{"compound": "Mg2LaTaO6", "space_group": "R-3, No. 148", "system": "at 2.5 GPa", "method": "PBEsol", "median energy of optical excitations [eV]": 7.951}
{"compound": "Sn2Ta2SSe7", "space_group": "P3m1", "system": "+1.6% biaxial strain in the (0001) plane", "method": "rev-vdW-DF2", "density of electronic states g(E) within roughly 0.4 eV on either side of the Fermi level [states/eV per atom]": 0.379, "E_strain [meV atom⁻¹]": 5.234, "avg. in-plane stress (+ = tension) [GPa]": 2.152}
{"compound": "Fe2Co2Al", "space_group": "R-3m, No. 166", "method": "PBEsol", "Hill shear modulus [GPa]": 100.5, "modulus of elasticity (Hill average) [GPa]": 258.0, "c11 [GPa]": 385.8, "c12 [GPa]": 130.2, "c13 [GPa]": 93.41, "c33 [GPa]": 388.1}
{"compound": "Li3MoO3H3", "space_group": "R3, No. 146", "method": "TASK", "calculated energy gap [eV]": 3.7}
{"compound": "Al5BNP3As2", "space_group": "Pm, No. 6", "method": "HSE06", "calculated Eg^dir [eV]": 0.641}
{"compound": "Sc2CoIn8", "space_group": "P4/mmm, No. 123", "method": "GAM", "calculated energy gap [eV]": 0.0}
{"compound": "ordered Al0.8Ga0.2Sb", "space_group": "I-4, No. 82", "method": "PET-MAD-S 1.6 (machine-learned potential)", "E_form [eV/atom]": -0.3}
{"compound": "SrCaAuN", "space_group": "Cmcm, No. 63", "method": "optB88-vdW", "remark": "doubtful: it includes the strain energy of another functional's geometry", "E_form [eV/atom]": -1.0}
{"compound": "RuCu3Al3", "space_group": "R3m", "system": "+2% uniaxial strain along [11-20]", "method": "HISS", "calculated energy gap [eV]": 0.0}
{"compound": "VSn3SSe7", "space_group": "P3m1", "method": "r2SCAN+D3(BJ)", "volume per atom [Å³/atom]": 24}
{"compound": "Pb4CdS3Se2", "space_group": "I4/mmm, No. 139", "system": "-2.4% uniaxial strain along [001]", "method": "PBEsol", "E_strain [meV atom⁻¹]": 6.804, "tension-positive uniaxial stress [GPa]": -3.618}
{"compound": "Ta2IrO6", "space_group": "P-3m1", "method": "PBEsol", "c33 [GPa]": 377.4, "c44 [GPa]": 84.47, "Hill-averaged Poisson ratio": 0.354, "longitudinal sound speed in the polycrystalline material [km/s]": 5.775, "transverse elastic wave velocity in the polycrystal [km/s]": 2.742, "θD from elastic constants [K]": 422.4}
{"compound": "C14 TiCr2", "space_group": "P63/mmc", "method": "optB88-vdW", "density of electronic states g(E) within roughly 0.4 eV on either side of the Fermi level [states/eV per atom]": 0.830}
{"compound": "NiTi2Te4", "space_group": "C2/m, No. 12", "method": "r2SCAN", "θD from elastic constants [K]": 268.5}
{"compound": "ZnN4H8Cl2", "space_group": "C2/m, No. 12", "method": "PBEsol+D3", "remark": "doubtful: it includes the strain energy of another functional's geometry", "E_form [eV/atom]": -0.6}
{"compound": "RuCuAl", "space_group": "Imma, No. 74", "method": "LDA", "net magnetization [μB per atom]": 0.0}
{"compound": "BiSeI", "space_group": "P21/m, No. 11", "method": "MVS", "strong-absorption edge at α = 10 × 10⁴ cm⁻¹ [eV]": 2.948, "spectral reflectance at 589 nm [%]": 25.84, "refractive index at a wavelength of 589 nm": 3.067, "optical extinction coefficient at a wavelength of 589 nm": 0.000, "refractive index at a wavelength of 193 nm": 0.890, "optical extinction coefficient at a wavelength of 193 nm": 1.782}
{"compound": "MnFe5CoGe", "space_group": "Cm, No. 8", "method": "HSE06", "remark": "doubtful: it includes the strain energy of another functional's geometry", "relative energy E_rel (reference: Pm ordering) [meV atom⁻¹]": 46.60}
{"compound": "C10H14FeN4O12", "space_group": "P-1, No. 2", "system": "at 8 GPa", "method": "r2SCAN+rVV10", "remark": "doubtful: two programs disagree under rVV10", "maximum spin magnetic moment on a single atom [Bohr magnetons]": 3.631}
{"compound": "HfRh4In2Si", "space_group": "P4/mmm, No. 123", "system": "-1% biaxial strain in the (001) plane", "method": "HSE06", "density of electronic states g(E) within roughly 0.2 eV on either side of the Fermi level [states/eV per atom]": 0.322, "E_strain [meV atom⁻¹]": 2.680, "avg. in-plane stress (+ = tension) [GPa]": -2.928}
{"compound": "Sc2Ti6N", "space_group": "Fm-3m, No. 225", "system": "+3% uniaxial strain along [001]", "method": "optB86b-vdW", "density of electronic states g(E) within roughly 0.2 eV on either side of the Fermi level [states/eV per atom]": 1.341}
{"compound": "Sr3Sn2O7", "space_group": "Cmcm, No. 63", "method": "PBEsol", "volume per atom [Å³/atom]": 14, "expt.": "volume 14.12 Å³/atom (diffraction)"}
{"compound": "CsNa2TaSe3O", "space_group": "Cm", "method": "r2SCAN", "conduction-band effective mass [m0]": 1.53}
{"compound": "ordered Mg0.25Cd0.75S0.75Se0.25", "space_group": "Pmmm, No. 47", "system": "+1.5% biaxial strain in the (100) plane", "method": "HSE06", "maximum first-shell S–neighbour separation r_max [Å]": 2.776, "ε⊥ (normal to the (100) plane) [%]": -1.110}